At the HSE06 level, Cd2GeSiAs4 (I-4) shows a computed bandgap of 0.96 eV.
According to HSE06, AlIn3P4 (P-4m2) has a computed bandgap of 1.91 eV. Measurements on AlIn3P4 (alloy, P63mc) find a band gap of 2.05 eV (nanostructure, 300 K, cathodoluminescence).
At the r²SCANh level, PdP2S6 (Pmna) shows a computed bandgap of 2.03 eV.
At the PBEsol level, AuIrV6 (Pm-3) shows a computed bandgap of 0.00 eV.